At the PBE level, potassium tetrafluorocuprate(II) (#12) (keeping the K2AgF4 lattice) shows a largest spin moment on one atom of 0.686 μB. According to LDA, HfSn2S3Se3 (Cm) (remark: doubtful: the gap is so narrow that the bands may be inverted) has a mean electron mass of 0.64 electron masses. According to PBE, Nb3Co3Ge2Si (#189) (remark: doubtful: it includes the strain energy of another functional's geometry) has an energy of formation of -0.41 eV per atom. According to r2SCAN+D3(BJ), LiAsSe2 (#123) (remark: doubtful: it includes the strain energy of another functional's geometry) has an energy of formation of -0.53 eV per atom. At the WC level, LuGa2AlS6 (#146) (remark: doubtful: it includes the strain energy of another functional's geometry) shows an energy of formation of -1.06 eV per atom. According to PET-OMat-S (machine-learned potential), ZrHfInC (#187) has an energy of formation of -0.74 eV per atom. According to PBE, Mg4S2SeTe (P3m1) has an elastic Debye temperature of 263.5 K. At the revPBE level, InGa4ScN6 (#8) (keeping the InGa4AlN6 lattice) shows a hole mass (harmonic mean over directions) of 0.561 m_e. At the PBE level, SrZrO3 (P4mm) shows a volume of 14.6 Å³ per atom. Measurements on SrZrO3 (Pnma) find a volume of 13.79 Å³/atom (diffraction). According to PET-OMat-S (machine-learned potential), Pb6S3SeTe2 (P3m1) (remark: doubtful: it relaxed to a cell whose proportions differ from the given one's by over 8%) has an energy of formation of -0.39 eV per atom. According to PET-OMat-S+D3(BJ) (machine-learned potential), ordered W0.25Mo0.75S2 (#44) has an energy of formation of -1.00 eV per atom. According to r2SCAN, ordered Mo0.5W0.5Co2 (#187) has a density of 12.20 g/cm³, a mean distance to the nearest neighbour of 2.430 Å, a lattice constant a of 4.630 Å, a lattice constant c of 7.560 Å and a mean distance from the Mo site to its 16 nearest neighbours of 2.743 Å. At the PBE level, SnCO4 (#82) (-2.4% isotropic strain within the (001) plane) shows a static permittivity of 7.5. According to PBE, ordered Hf0.75Zr0.25O2 (#111) (-2% axial strain in the [001] direction) has a volume of 11.1 Å³ per atom. According to PET-OMAD-S (machine-learned potential), ordered Sn0.5Ge2.5Pb2 (#82) has a bulk modulus of 43 GPa. At the GFN1-xTB (tight binding) level, Ga2Al5As7 (#5) (ordering with C2 symmetry, 48% of pairs unlike) (remark: without LO-TO splitting) shows a top optical phonon of 347 cm⁻¹. According to PBE, NaBiTe2 (#166) has an elastic constant C33 of 36.38 GPa, an elastic constant C44 of 15.16 GPa, a Poisson's ratio (Hill average) of 0.261, a longitudinal speed of sound in a polycrystal of 2.811 km/s, a transverse speed of sound in a polycrystal of 1.599 km/s and an elastic Debye temperature of 163.9 K. At the GFN1-xTB (tight binding) level, Si5C3 (#6) (+2% axial strain in the [100] direction) shows a density of states within about 0.2 eV of the Fermi level of 0.134 states/eV per atom, an energy relative to the unstrained cell of 3.923 meV/atom and a uniaxial stress, positive in tension of 4.437 GPa. At the r2SCAN level, B2 HfCo (#221) (remark: not the ground state) shows a density of states within about 0.2 eV of the Fermi level of 0.389 states/eV per atom, a mean Fermi velocity of 5.717 10⁵ m/s, a spin polarisation near the Fermi level of 63.48 % and a largest spin moment on one atom of 1.420 μB. According to PBEsol, Ti2WAl5 (Pmm2) (-2% biaxial strain in the (001) plane) has a density of states within about 0.2 eV of the Fermi level of 0.597 states/eV per atom, an energy relative to the unstrained cell of 7.648 meV/atom and a mean in-plane stress, positive in tension of -4.078 GPa. According to r2SCAN, ordered Sn0.5Ge0.5 (#119) (+1.6% isotropic strain within the (001) plane) has a lattice constant a of 4.396 Å, a lattice constant c of 18.23 Å, a density of 5.410 g/cm³, a mean distance to the nearest neighbour of 2.637 Å, a shortest distance from Ge to its first shell of neighbours of 2.564 Å and a longest distance from Ge to its first shell of neighbours of 2.668 Å. At the PBE level, Co2RhNiP2 (#189) (+2% axial strain in the [0001] direction) shows a lattice constant a of 5.983 Å, a lattice constant c of 6.816 Å, a density of 8.049 g/cm³, a mean distance to the nearest neighbour of 2.267 Å, a shortest distance from Rh to its first shell of neighbours of 2.212 Å and a longest distance from Rh to its first shell of neighbours of 2.394 Å. At the SevenNet-l3i5 (machine-learned potential) level, orthorhombic platinum monogermanide (shear strain of +2.25% between the [001] and [010] directions) shows an energy relative to the unstrained cell of 0.666 meV/atom and a shear stress of 0.551 GPa. According to PBEsol, AgCrSSe (#160) (+1% axial strain in the [0001] direction) has a mean transverse strain of -0.445 %. At the r2SCAN level, B4N3P (#8) shows a shortest distance from B to its first shell of neighbours of 1.580 Å and a longest distance from B to its first shell of neighbours of 1.795 Å. According to PET-MAD-S 1.6 (machine-learned potential), TiSiC2 (R3m) has an elastic constant C44 of 67.01 GPa and a Poisson's ratio (Hill average) of 0.268. At the LDA level, MnFe3 (#12) (+0.75% axial strain in the [100] direction) shows a longest distance from Fe to its first shell of neighbours of 2.417 Å and a mean transverse strain of -0.158 %. According to HSE06, ZrPtS2Se2 (#10) has a calculated smallest direct gap of 1.478 eV. At the LDA level, Sr2MoTiO6 (P4/mmm) shows an energy of formation of -3.22 eV per atom. According to SevenNet-0 (machine-learned potential), RuAl5Cu (P-6m2) has an energy of formation of -0.20 eV per atom. According to r2SCAN, Hf3GeO8 (Cmmm) has a lattice constant a of 7.054 Å, a lattice constant b of 9.955 Å, a lattice constant c of 3.507 Å, a density of 9.927 g/cm³, a mean distance to the nearest neighbour of 2.123 Å and a shortest distance from O to its first shell of neighbours of 2.097 Å. At the PBE level, Zr4CN3 (#65) shows a lattice constant a of 6.545 Å, a lattice constant b of 9.249 Å, a lattice constant c of 3.272 Å, a density of 7.025 g/cm³, a mean distance to the nearest neighbour of 2.304 Å and a shortest distance from N to its first shell of neighbours of 2.312 Å.